Calculated properties

r²SCAN+rVV10 predicts that BaMoO4 (space group I41/amd, #141) has an E_f of -2.78 eV atom⁻¹. In the lab, BaMoO4 (scheelite, tetragonal, I41/a) shows a formation enthalpy of -1550 kJ/mol, or -2.67 eV/atom (powder, 298.15 K, solution calorimetry).